DFT results

## zinc-blende CdTe in F-43m
AM05 results
stiffness matrix element C33: 50.6 GPa
stiffness matrix element C44: 20.5 GPa
stiffness matrix element C66: 20.5 GPa
experimental value: C44 20.4 GPa (cubic)

## La₃CuO₂S₃ in Pnma, No. 62
DFT-PBE results
a: 14.096 Å
lattice constant b: 3.946 Å
c: 12.593 Å
experimental value: a = 14.032, b = 3.934, c = 12.521 Å (diffraction, on the paper's own axes)

## BaZnF₄ in Cmc2₁, No. 36
optB88-vdW results
bulk modulus K: 59 GPa

## Th₂S₃ in Pnma, No. 62
vdW-DF2 results
a: 11.136 Å
lattice constant b: 4.023 Å
c: 11.405 Å
experimental value: a = 10.99, b = 3.96, c = 10.85 Å (diffraction, on the paper's own axes)

## tetragonal Fe2B in I4/mcm
B3LYP results
atomic volume: 10 A^3/atom
experimental value: volume 9.24 Å³/atom (diffraction)

## Ni₂P in P-62m, No. 189
DFT-PBE results
atomic volume: 11 A^3/atom
experimental value: volume 11.17 Å³/atom (diffraction)

## Tl2O3 in Ia-3
DFT-PBEsol results
E_form: -0.7 eV atom⁻¹
experimental value: formation enthalpy -394.6 kJ/mol, or -0.818 eV/atom (298.15 K)

## antifluorite Na2Se in Fm-3m
AM05 results
atomic volume: 27 A^3/atom
experimental value: volume 26.31 Å³/atom (diffraction)

## CeIr₂ in Fd-3m, No. 227
PET-OMat (a learned potential that was trained on PBE), at its own relaxed structure and not DFT's results
atomic volume: 18 A^3/atom

## B1 LaTe
r2SCANh results
stiffness matrix element C33: 150 GPa
stiffness matrix element C44: 9.2 GPa
stiffness matrix element C66: 9.2 GPa

## K₃Nb₂AsSe₁₁ in Cc, No. 9, structure from r2SCAN with the rVV10 vdW correction
mTASK results
computed band-gap energy: 1.9 eV

## TiFe in Pm-3m
OFR2 results
stiffness matrix element C33: 426 GPa
stiffness matrix element C44: 89.9 GPa
stiffness matrix element C66: 89.9 GPa
experimental value: C44 74.9 GPa (B2 (CsCl type), ultrasonic resonance and velocity)